{"compound": "VFeF6", "space_group": "R-3", "method": "MS-B86bl", "DOS within ~0.2 eV of E_F [states/eV per atom]": 0.549, "spin polarization near the Fermi level [%]": -100, "largest local spin magnetic moment μ_spin [μB]": 4.125}
{"compound": "Tl3PS3", "space_group": "R3m", "method": "MS0", "volume per atom [Å³ per atom]": 27}
{"compound": "Cs2NaAlBr3F3", "space_group": "Fmm2", "method": "MS0", "volume per atom [Å³ per atom]": 28}
{"compound": "La2Ni2Al", "space_group": "Immm", "method": "r2SCAN", "volume per atom [Å³ per atom]": 21}
{"compound": "CdN2F2", "space_group": "C2/m", "method": "r²SCAN+D3(BJ)", "unit-cell parameter a [Å]": 6.138, "unit-cell parameter b [Å]": 3.543, "lattice parameter c [Å]": 7.305, "mass density [g/cm3]": 3.739, "mean NN distance [Å]": 1.788, "average nearest-neighbor distance around Cd (CN = 6) [Å]": 2.252}
{"compound": "costibite (cobalt antimony sulfide)", "method": "r2SCAN", "DOS within ~0.2 eV of E_F [states/eV per atom]": 0.069}
{"compound": "NbAu3", "space_group": "P4/nmm", "method": "r2SCAN", "unit-cell parameter a [Å]": 3.478, "lattice parameter c [Å]": 11.74, "mass density [g/cm3]": 15.98, "mean NN distance [Å]": 2.862}
{"compound": "Cd2AlPO2", "space_group": "Cmc2_1", "method": "r2SCAN", "remark": "doubtful", "low-frequency dielectric constant": 12}
{"compound": "MnPt2Ni9", "space_group": "P-3m1", "method": "r²SCAN+rVV10", "remark": "doubtful: it includes the strain energy of another functional's geometry", "formation energy from the elements [eV per atom]": -0.1}
{"compound": "MgCuZn2", "space_group": "P4/mmm", "method": "HSE06", "remark": "doubtful: it includes the strain energy of another functional's geometry", "formation energy from the elements [eV per atom]": -0.1}
{"compound": "VCo3Al2", "space_group": "P4/mmm", "system": "-1.2% uniaxial strain along [001]", "method": "r2SCAN", "remark": "without LO-TO splitting", "highest phonon wavenumber at q = 0 (without LO–TO splitting) [cm-1]": 369}
{"compound": "ZrGeO4", "space_group": "I41md", "experimental value": "ZrGeO4 (I41/a): bulk modulus = 238 GPa", "method": "MACE-MPA-0 (machine-learned potential)", "bulk modulus B [GPa]": 179}
{"compound": "cubic barium stannate", "experimental value": "volume = 13.87 Å³/atom (diffraction)", "method": "optB86b-vdW", "volume per atom [Å³ per atom]": 14}
{"compound": "Pb2GeSeTe2", "space_group": "Imm2", "method": "DD-r²SCANH", "calculated E_g^dir [eV]": 0.978}
{"compound": "WTiMo2C4", "space_group": "Pmm2", "method": "SevenNet-0 (machine-learned potential)", "bulk modulus B [GPa]": 319}
{"compound": "Ta3W2Ru", "space_group": "P4/mmm", "method": "SevenNet-0 (machine-learned potential)", "lowest optical phonon frequency at Γ (imaginary shown as negative) [cm-1]": 25.27}